Calculated properties

We ran PBEsol on NiAl2O4 in P4122 and found that its mass per unit volume is 4.53 g/cm3 and its decomposition energy (negative if stable) is 83 meV/atom. When NiAl2O4 (spinel, Fd-3m) is measured, the density is 4.5 g/cm³ (X-ray density).

When ZrSi2O6 in #15 is calculated with HSE06, the calculated min. direct gap is 6.88 eV and the calculated band gap including spin-orbit coupling is 6.79 eV.

We ran r²SCAN on Bi2BaO6 in #162 and found that its reaction energy for O2 evolution is 0.28 eV per molecule and its weight fraction released as O2 in the first step is 1.8 %.

When CrBa2S4 in #62 (double counting: following, bands: pbesol, kelvin: 600) is calculated with PBEsol+DMFT at 600 K, paramagnetic, the Eg (DMFT, paramagnetic) is 0.3 eV, the largest PM-state long-lived site magnetic moment along one axis calculated with DMFT is 2.01 μ_B and the largest DMFT instantaneous local moment m_inst along the spin quantisation axis is 2.49 μ_B.

When Pd8Si in #139 is calculated with r2SCAN+DMFT at 600 K with a fixed double counting, paramagnetic, the DMFT-calculated electronic gap of the paramagnet is 0.0 eV, the m*/m_band (DMFT) is 1.09, the Sommerfeld constant per formula unit calculated within DMFT is 16.7 mJ/(mol K²), the largest DMFT instantaneous local moment m_inst along the spin quantisation axis is 0.66 μ_B and the largest PM-state long-lived site magnetic moment along one axis calculated with DMFT is 0.05 μ_B.

We ran HSE06 on Zn4B6O13 in #217 and found that its volume per atom is 9.1 Å3/atom. In the lab, it shows a volume of 9.07 Å³/atom (180 K, diffraction).

When MoGaCuO5 in #2 is calculated with r²SCAN, the mass per unit volume is 5.50 g/cm3, the decomposition energy (negative if stable) is 43 meV/atom and the E_coh per atom is 5.07 eV/atom.

When GaBa2O3 in #2 is calculated with r²SCAN, the mass per unit volume is 5.30 g/cm3, the decomposition energy (negative if stable) is 66 meV/atom and the E_coh per atom is 5.05 eV/atom.